According to r2SCAN+D3(BJ), a free-standing 2D crystal of BiSbSeTe₂ in R3m, #160 (1 layer) has a computed lowest direct band-gap energy E_dir of 1.269 eV.
At the DFT-PBEsol level, CrTi₅ZrN₇ in I4mm, #107 shows a DOS within ~0.4 eV of EF of 0.416 states/eV per atom, a spin polarization near the Fermi level of 1.57 % and a maximum local spin moment of 1.888 μB.
According to DFT-PBEsol, a zinc-on-gallium substitution in fluorite-type PtGa₂ in Fm3̄m, #225 (1 in 16) has a substitutional energy of 0.36 eV.
At the EAM (force field) level, Co₂NiCu₂ in Immm, #71 shows a lowest zone-centre optic mode frequency (negative when imaginary) of 100.6 cm-1.
At the DFT (LDA) level, a neutral sulfur vacancy in MoSSe in P6̄m2, #187 (24-atom cell, from the pure elements) (remark: doubtful: it includes the strain energy of another functional's geometry) shows a defect formation energy of 3.73 eV.
In the lab, WSeS (P3m1) shows an optical gap of 1.9 eV (film, 1 layer, 0 K, photoluminescence). At the PBE+D3(BJ) level, WSeS in P6̄m2, #187 shows a computed largest gap near EF of 0.554 eV and a computed E_LUMO − E_HOMO of 0.554 eV.
According to DFT-PBEsol, a (010)-oriented film of HfNi (about 15 Å thick, with Ti for the outermost Hf) has an avg. NN distance rNN of 2.551 Å, a separation of the outermost nuclei along the surface normal of 11.95 Å and a substituent–host nearest-neighbor distance in the film of 2.466 Å.
According to DFT-PBEsol, the NaLaO₂(0 0 1) surface in I4₁/amd, #141 (14.2 Å film) has a surface energy σ of 0.51 J m-2.
At the PBEsol+D3 level, the Mg₃ZnCd₂Te₆(0 1 0) surface in Cm, #8 (6.8 Å film) shows an EA of 3.32 eV.
At the DFT (LDA) level, the beta-Ag₂Te(0 1 0) surface (4.4 Å film) (remark: doubtful: it includes the strain energy of another functional's geometry) shows a surface energy σ of 0.46 J m-2.
According to DFT-PBEsol, a germanium-on-aluminum substitution (next to 1 Cu and 3 Ru) in RuCuAl₄ in R3̄m, #166 (1 in 16) (remark: doubtful: the average over energy may be far from the value at the Fermi level itself, and can even change the other way) has a DOS within ~0.4 eV of EF of 0.379 states/eV per atom.
At the DFT (LDA) level, a free-standing 2D crystal of SnPtSe₄ in C2/m, #12 (2 layers) shows an EA of 5.08 eV.